Calculated properties

LDA predicts that the orthorhombic ScIrGa (100) surface [#62] (6.3 Å thick film) has a calculated electronic band gap of 0.00 eV.
r²SCAN+rVV10 gives trigonal LaTiNi$_{2}$Ge$_{2}$ [#164] a calculated electronic band gap of 0.00 eV.
r²SCAN+D4+SOC predicts that the orthorhombic In$_{3}$P$_{2}$As (100) surface [#31] (8.4 Å thick film) has a calculated electronic band gap of 1.47 eV.
HSE06 gives the hexagonal Y$_{3}$PtAl$_{3}$Si$_{2}$ (10$\bar{1}$0) surface [#189] (11.8 Å thick film) a calculated electronic band gap of 0.00 eV.
PBEsol gives the (11-20) surface of VMoC [P3m1] (7.4 Å film) a calculated electronic band gap of 0.00 eV. Measurements on bulk VMoC (hexagonal) find a band gap of 0 eV (a metal, no gap).
r2SCAN predicts that the monoclinic Ti$_{5}$CrN$_{6}$ (010) surface [#12] (13.3 Å thick film) (remark: not the ground state) has a calculated electronic band gap of 0.00 eV.
HSE06 predicts that the orthorhombic ZrAuAl$_{2}$ (001) surface [#63] (13.4 Å thick film) has a calculated electronic band gap of 0.00 eV.
PBEsol gives orthorhombic Ta$_{5}$Si [#65] a calculated electronic band gap of 0.00 eV.
SOGGA predicts that the xenotime-type dysprosium arsenate (110) surface (5.0 Å thick film) (remark: doubtful: so small a gap may close between the k-points) has a calculated electronic band gap of 0.06 eV.
LDA gives the δ-Al$_{3}$Ni$_{2}$ (11$\bar{2}$0) surface [#164] (8.0 Å thick film) a calculated electronic band gap of 0.00 eV.
LDA gives Ga2Sn2Bi [I4/mmm] a calculated electronic band gap of 0.00 eV.
SG4 predicts that the rhombohedral Ca$_{4}$Se$_{3}$ (10$\bar{1}$1) surface [#166] (10.6 Å thick film) has a calculated electronic band gap of 0.00 eV.
HSE06 gives the monoclinic Cs$_{3}$BAs$_{2}$ (110) surface [#15] (13.5 Å thick film) a calculated electronic band gap of 1.69 eV. Experiment gives bulk Cs3BAs2 (monoclinic) a band gap of 1.8 eV (single crystal).
HSE06 gives the tetragonal Fe$_{2}$NiAs (100) surface [#139] (3.5 Å thick film) a calculated electronic band gap of 0.00 eV.
r²SCAN+rVV10 gives the hexagonal MnNi$_{3}$ (0001) surface [#194] (4.0 Å thick film) a calculated electronic band gap of 0.00 eV. When bulk MnNi3 (ordered fcc, Pm-3m) is measured, the band gap is 0 eV (metallic, no gap).
r²SCAN+D4 gives monoclinic Ga$_{2}$AlTe$_{3}$ [#12] a calculated electronic band gap of 1.57 eV.
PBEsol predicts that a (001)-oriented surface of ferropseudobrookite (iron dititanate) (5.0 Å thick film) has a calculated electronic band gap of 0.00 eV.
HSEsol predicts that the (11-20) surface of CsGeSbBr6 [P312] (7.2 Å film) has a calculated electronic band gap of 3.53 eV.
HSE12s predicts that the orthorhombic Cu$_{5}$Zn$_{6}$ (001) surface [#71] (11.3 Å thick film) has a calculated electronic band gap of 0.00 eV.
PBEsol predicts that the orthorhombic SrLaAu$_{3}$ (110) surface [#63] (7.9 Å thick film) has a calculated electronic band gap of 0.00 eV.
r²SCAN-L predicts that A-type Lu2O3 [P-3m1] has a calculated electronic band gap of 4.13 eV. As measured, Lu2O3 (Ia-3) has a band gap of 5.79 eV (optical spectra).
HISS gives the rhombohedral Mg$_{2}$Cd$_{3}$Se$_{3}$Te$_{2}$ (11$\bar{2}$0) surface [#160] (4.4 Å thick film) a calculated electronic band gap of 3.41 eV.
HISS+SOC predicts that a (110)-oriented Bi2HgCaBa surface [#36] (9.4 Å thick film) has a calculated electronic band gap of 0.77 eV.
HSE06 predicts that the hexagonal La$_{3}$Rh$_{2}$PtSn$_{3}$ (10$\bar{1}$0) surface [#189] (12.9 Å thick film) has a calculated electronic band gap of 0.00 eV.
HISS gives a (100) film of BaMnN3 (about 8 Å thick (on the ordered crystal's own axes)) a calculated electronic band gap of 0.00 eV.
r2SCAN predicts that the rhombohedral Ni$_{2}$CuAl$_{4}$ (11$\bar{2}$0) surface [#166] (6.1 Å thick film) has a calculated electronic band gap of 0.00 eV.
PBEsol predicts that the (11-20) surface of ScRu2CoGa4 [R-3m] (10.6 Å film) has a calculated electronic band gap of 0.00 eV.
LDA predicts that the tetragonal WPt$_{2}$Cu (110) surface [#123] (3.9 Å thick film) has a calculated electronic band gap of 0.00 eV.
LDA gives monoclinic ZnGePAs [#9] a calculated electronic band gap of 0.77 eV.
optPBE-vdW gives Ni2PtAgCu4 [Pmm2] a calculated electronic band gap of 0.00 eV.
HSE06 predicts that orthorhombic MoPt$_{2}$SiGe$_{2}$ [#26] has a calculated electronic band gap of 0.00 eV.
r2SCAN gives a thin film exposing the (010) face of CaZrO$_{3}$ (calcium zirconium oxide) (roughly 10 angstroms thick, using the ordered phase's crystallographic axes, outermost calcium atoms replaced by magnesium) a calculated electronic band gap of 3.38 eV.